Simulation summary

Within PBE0, a Bi-for-S substitution (BiS) in SSe2Y2 (#187) (under -1% of biaxial strain in the (0001) plane (on the ordered crystal's own axes), 1 in 7) (remark: doubtful) is found to have a net spin magnetic moment per cell of 0.000 Bohr magnetons and a maximum spin magnetic moment on a single atom of 0.000 Bohr magnetons.
AuCu3Sn4 (P-3m1) was studied in MACE-MPA-0 (machine-learned potential) (remark: without LO-TO splitting), where its highest phonon wavenumber at q = 0 (without LO–TO splitting) equals 199 cm^-1.
A (11-20) slab of silver bismuth disulfide (AgBiS2) (#166) (4.0 Å film) was studied in PBEsol, where its calculated Eg^dir equals 1.376 eV.
GaInO3 (#161) was studied in PBEsol, where its V/N equals 11.0 Å3/atom. As measured, GaInO3 (P63/mmc) has a volume of 11.42 Å³/atom (diffraction).
A Sr-for-Cs substitution (SrCs) in As3Cd4Cs (#123) (1 in 4) was studied in PBEsol+D3(BJ) (remark: doubtful: it includes the strain energy of another functional's geometry), where its substitution energy E_sub equals -0.20 eV.
A (100) slab of beta-tin-type indium(III) antimonide (#119) (9.0 Å film) was studied in PBE (remark: doubtful), where its density of states at the Fermi level equals 0.432 states/eV per atom.
A neutral vacant Mo site (VMo) in molybdic oxide-II (32-atom cell) was studied in HSE03, where its calculated maximum gap around the Fermi energy equals 1.653 eV and its calculated energy separation between the highest filled and lowest empty states equals 1.367 eV. Experimentally, undoped MoO3 (orthorhombic layered, Pnma) has a band gap of 3.0 eV.
A neutral vacant Li site (VLi) in AuLiS (#70) (24-atom cell, from the pure elements) was studied in SevenNet-l3i5 (machine-learned potential), where its defect formation energy equals 2.12 eV.
A (010) slab of Fe2Ni (#71) (5.1 Å film) was studied in r2SCAN, where its work function Φ equals 4.44 eV.
Within MACE-MPA-0 (machine-learned potential), the (11-20) surface of CoAgCu2 (P-6m2) (5.2 Å film) is found to have a surface energy of 1.15 J m-2.
perovskite potassium magnesium trifluoride was studied in PBEsol, where its V/N equals 12.7 Å3/atom. In experiments on it, the volume is 12.70 Å³/atom (diffraction).
A neutral vacant Zn site (VZn) (site 1 of 6) in ordered ZnS0.5Se0.5 (#156) (36-atom cell) was studied in PBEsol, where its calculated maximum gap around the Fermi energy equals 1.244 eV and its calculated energy separation between the highest filled and lowest empty states equals 0.000 eV.
Within PBEsol, ordered Hf0.5Zr0.5O2 (#4) is found to have an E_form of -3.61 eV/atom.
Within PBEsol+SOC, a slab model of the (111) surface of Cd3Pd (about 7 Å thick, with Ag for the outermost Cd) (remark: doubtful) is found to have a DOS within ~0.2 eV of EF of 0.530 states/eV per atom.
ordered Si0.5Ge0.375Sn0.125 (#156) was studied in PBEsol, where its DOS within ~0.4 eV of EF equals 0.112 states/eV per atom.
Within PBE, a N-for-O substitution (NO) (site 1 of 3) in tantalum(V) oxide (Ta2O5) (#10) (1 in 20) is found to have a calculated maximum gap around the Fermi energy of 1.061 eV and a calculated energy separation between the highest filled and lowest empty states of 0.634 eV. Experimentally, Ta2O5 (phase not stated) has a band gap of 4.0 eV (n-type).